{"compound": "Co2NiPt2", "space_group": "R3m", "system": "on the lattice of Co2NiAl2", "method": "PBEsol+DMFT", "largest long-lived d-shell local moment in the paramagnetic state [μ_B]": 1.477, "max. d-shell μ_inst [μ_B]": 1.823, "quasiparticle mass renormalisation": 3.914}
{"compound": "rhombohedral CrMoSi3C5", "space_group": "R3m", "method": "DFT-r2SCAN", "density of states within about 0.2 eV of the Fermi energy [states/eV per atom]": 0.134, "spin polarization near the Fermi level [%]": 16.57, "maximum atom-resolved spin moment [μ_B]": 2.251}
{"compound": "kesterite-type Cu2ZnGeTe4", "system": "under uniaxial strain of +0.5% in the [001] direction", "method": "PBEsol+D3(BJ)+U", "cell volume per atom [Å^3/atom]": 25.5}
{"compound": "C22H18O2", "space_group": "P-1", "system": "at 3 GPa", "method": "HSE06+D3(BJ)", "computed bandgap [eV]": 2.92}
{"compound": "Hf3TiP4", "space_group": "P2/c", "method": "MACE-MPA-0 (machine-learned potential)", "lowest zone-center optical phonon frequency (negative if imaginary) [cm-1]": 16.86}
{"compound": "tetragonal WRu2Ni3Al4", "space_group": "P4mm", "method": "WC", "density of states within about 0.2 eV of the Fermi energy [states/eV per atom]": 0.615}
{"compound": "orthorhombic Mg5BeNiO8", "space_group": "Immm", "method": "r2SCAN+rVV10", "computed lowest direct bandgap [eV]": 2.091}
{"compound": "tetragonal RuCu3Ni5", "space_group": "I-4m2", "method": "DFT-PBEsol", "cell volume per atom [Å^3/atom]": 13.2}
{"compound": "2H-niobium disulphide", "space_group": "P63/mmc", "expt.": "NbS2 (phase not stated): formation enthalpy -356 kJ/mol, or -1.23 eV/atom (298.15 K)", "method": "DFT (LDA)", "remark": "doubtful: it includes the strain energy of another functional's geometry", "formation enthalpy [eV atom⁻¹]": -1.34}
{"compound": "HfZrTi2N4", "space_group": "R3m", "method": "DFT-r2SCAN", "cell volume per atom [Å^3/atom]": 10.7}
{"compound": "tetragonal Ti4CuAl", "space_group": "P4/mmm", "method": "EAM (force field)", "remark": "without LO-TO splitting", "highest Γ-point phonon frequency [cm-1]": 284}
{"compound": "tetragonal Ti3PtAu2", "space_group": "P4/mmm", "method": "OFR2", "remark": "doubtful: it includes the strain energy of another functional's geometry", "formation enthalpy [eV atom⁻¹]": -0.50}
{"compound": "orthorhombic Ti3Pd2PtGe2Si", "space_group": "Amm2", "method": "DFT-r2SCAN", "cell volume per atom [Å^3/atom]": 15.3}
{"compound": "monoclinic silver tetrachloroaurate", "space_group": "C2/m", "system": "under uniaxial strain of +4.5% in the [001] direction", "method": "HSE06+D3", "maximum first-shell bond length around silver [Å]": 2.696, "average strain perpendicular to the loading direction [%]": -1.187}
{"compound": "CuAu-I-type PtMn", "system": "+3% biaxial strain in (100), no Poisson relaxation", "expt.": "unstrained PtMn (P4/mmm): band gap 0 eV (metallic, no gap)", "method": "DFT-HSE06", "computed bandgap [eV]": 0.00}
{"compound": "orthorhombic ordered Mg1.5Zn0.5Cu", "space_group": "Cmmm", "method": "WC", "density of states within about 0.2 eV of the Fermi energy [states/eV per atom]": 0.301}